[revTPSS] MgPt3 (Pm-3m): volume = 14.9 Å³ per atom [measured: MgPt3 (P4/mmm): volume = 14.00 Å³/atom (diffraction)]
[r²SCAN] Li7SrCo10Al12 (No. 129) (remark: the magnetic order is undecided): net moment = 0.09 μB per atom
[r2SCAN+rVV10] SrMgSbCl (No. 166): electron mass in the lightest direction = 0.27 mₑ, electron mass in the heaviest direction = 0.82 mₑ, electrons' distance to the next band at their edge = 1.05 eV, electrons' least distance to the next band, among the states near their edge = 0.69 eV, distance from the electrons' edge to the other spin's = 0.00 eV, hole mass in the lightest direction = 0.68 mₑ
[GGA-PBEsol] Y3Ge2 (No. 148): shear modulus = 39 GPa, Young's modulus = 98 GPa
[the study of a defect (r2SCAN, against HSE06's band edges)] BeAl2O4 (No. 227), Cl interstitial: defect's formation energy in mid-gap, under the growth that favours it = 9.89 eV, mid-gap cost of interstitial Cl from its element = 8.69 eV
[r²SCAN] MgV2O6 (P-3): volume = 10.3 Å³ per atom [measured: MgV2O6 (C2/m): volume = 11.28 Å³/atom (diffraction)]
[r2SCAN+rVV10] AsTe3 (No. 166), neutral As vacancy defect, at the As-rich extreme: defect formation energy = -0.20 eV
[r²SCAN] Sc2Ti3C4 (No. 12) (remark: the magnetic order is undecided): net moment = 0.05 μB per atom
[r2SCAN+rVV10] K2NiF4-type Rb2CdCl4, (100) surface: surface energy = 0.25 J/m²
[r²SCAN] Pb2BeSi2O7 (No. 113): net moment = 0.00 μB per atom
[HSE06+D3] HgTe (No. 154): net moment = 0.00 μB per atom
[HSE06+D3] Ca3Sn2GeTe6 (No. 164): net moment = 0.00 μB per atom
[r2SCAN+rVV10] Al2S3 (No. 167) (remark: with most of the surface rearranged): mean surface energy of the equilibrium shape = 0.67 J/m², share of the equilibrium shape on its main form of face = 33 %, flatness of the equilibrium shape = 1.43, elongation of the equilibrium shape = 1, sphericity of the equilibrium shape = 0.91, formation energy of a 5 nm particle = -1.146 eV per atom
[HSE] Ga4SnSb2Te (No. 121), carriers: electrons: least vertical distance from the electrons' band to the next, near its edge, in HSE06, up to 5 eV = 0.12 eV
[HSEsol] CsBaCaH3S (No. 129): net moment = 0.00 μB per atom
[r²SCAN] Y6Ta5C11 (No. 166): shear modulus = 152 GPa, Young's modulus = 366 GPa
[r²SCAN] NaSrSbO4 (No. 14), (011) surface: ionization potential = 3.67 eV
[r²SCAN] MgNi26Pd2In8Ga3N8 (No. 6), (001) surface (remark: on the MgNi2In3 side of (001), C next to Ni, O to In, Mg and Ni): energy of CO2's fragments side by side in r2SCAN = -0.87 eV
[r²SCAN] CoNi3Pt2 (No. 12), (001) surface, slab: large: adsorption energy of O by r2SCAN = -0.49 eV
[r²SCAN] LiCaYMg3N4 (P1): theoretical band gap = 2.55 eV
[r²SCAN] Ag2TaNiSe4 (No. 111): shear modulus = 12 GPa, Young's modulus = 32 GPa
[r²SCAN] SrThSc2IrGeN (No. 129): density = 7.68 g/cm³, cohesive energy = 5.73 eV/atom, states at Fermi level = 0.31 per eV per atom
[r²SCAN] Rb6Cu3MnTa2Se4S8 (No. 70): bulk modulus = 19 GPa
[HSE] NdYBI2Br6 (No. 5) (remark: 4f levels left out): theoretical least direct gap = 3.41 eV, theoretical band gap with spin-orbit coupling = 3.27 eV
[r²SCAN] Ti5TaC6 (No. 12): volume = 10.3 Å³ per atom
[r²SCAN] Tb(SH)3 (No. 176), (12-30) surface: surface energy = 0.14 J/m²
[r²SCAN] Mg2Hf3Zr2O12 (No. 2): bulk modulus = 183 GPa
[r²SCAN] Zn3Ge5Re4O6N10 (No. 160), (11-20) surface: ionization potential = 5.75 eV
[r²SCAN] TiRh2Cu (P42/mmc): theoretical band gap = 0.00 eV
[r2SCAN+U] AuGe7V16O48 (No. 1): largest atomic moment = 0.82 μB, magnetisation = 0.00 T
[r²SCAN] TiReC2 (P63/mmc), interstitial H: change of the cell's net moment with one H atom added = 0.00 μB
[a hydrogen-like model (on r2SCAN+rVV10's band mass)] La3Bi5O8I4Cl4 (No. 25), Bi-site Pb (remark: a hydrogen-like estimate): defect's deepest level, from the nearer band edge = 0.01 eV, dopant acceptor level above the valence-band top = 0.01 eV